When orthorhombic Ti2Cr3Pt3 (space group Pmmm, orthorhombic) is calculated with r2SCAN, the bulk modulus is 178 GPa. We ran r2SCAN on Ni3Sn-type LaAl3 (space group P63/mmc) and found that its bulk modulus is 65 GPa. Experimentally, LaAl3 (P63/mmc) has a bulk modulus of 63 GPa (high-pressure equation of state). When triclinic Cu2ZnSiTe2Se2 (space group P1, triclinic) is calculated with r2SCAN+rVV10, the bulk modulus is 66 GPa. When triclinic Li2Mn3Si2O8 (space group P1, triclinic) is calculated with r2SCAN+U, the bulk modulus is 75 GPa. We ran r2SCAN on Rb2KInF6 (space group Fm-3m) and found that its bulk modulus is 38 GPa. When tetragonal Sr5B4SeO14 (space group P4/mnc, tetragonal) is calculated with r2SCAN, the bulk modulus is 89 GPa. We ran r2SCAN+rVV10 on BaTe2O6 (space group Cmcm) and found that its bulk modulus is 93 GPa. Measurements on it find a bulk modulus of 88 GPa (synchrotron X-ray diffraction in a diamond-anvil cell). When tetragonal K3NaSn3Se8 (space group P4/nbm, tetragonal) is calculated with r2SCAN+rVV10, the bulk modulus is 20 GPa. When Ti2NbZn (space group I4/mmm) is calculated with r2SCAN, the bulk modulus is 125 GPa. We ran r2SCAN on tetragonal Zn4BeS5 (space group I-4, tetragonal) and found that its bulk modulus is 82 GPa. We ran r2SCAN on tetragonal Pt5AgSi (space group P4/mmm, tetragonal) and found that its bulk modulus is 218 GPa. When orthorhombic CaTi2SnO6 (space group Pmm2, orthorhombic) is calculated with r2SCAN, the bulk modulus is 76 GPa. We ran r2SCAN on SrAuGa (space group Imm2) and found that its bulk modulus is 53 GPa. When orthorhombic HfRhZn (space group Cmcm, orthorhombic) is calculated with r2SCAN, the bulk modulus is 166 GPa. When hexagonal Zr3C2Bi (space group P6_3/mmc, hexagonal) is calculated with r2SCAN, the bulk modulus is 148 GPa. When orthorhombic TiSe5 (space group Cmcm, orthorhombic) is calculated with r2SCAN, the bulk modulus is 23 GPa. We ran r2SCAN+U on triclinic Y2V2O7 (space group P-1, triclinic) and found that its bulk modulus is 114 GPa. When anti-ThCr2Si2-type La2BiO2 is calculated with r2SCAN, the bulk modulus is 64 GPa. When Hf3Pt4Sb4 (space group P-43m) is calculated with r2SCAN, the bulk modulus is 125 GPa. We ran r2SCAN+U+rVV10 on CuSiO3 (space group Pmma) and found that its bulk modulus is 64 GPa. When monoclinic Zr6Ni2N (space group C2/m, monoclinic) is calculated with r2SCAN, the bulk modulus is 128 GPa. We ran r2SCAN+rVV10 on monoclinic Cu(C4H4N2)(NO3)2·2H2O (space group C2/c, monoclinic) and found that its bulk modulus is 29 GPa. We ran r2SCAN on MgSb2O6 (space group C2/m) and found that its bulk modulus is 112 GPa. We ran r2SCAN on CuCrSnTe4 (space group Imma) and found that its bulk modulus is 55 GPa.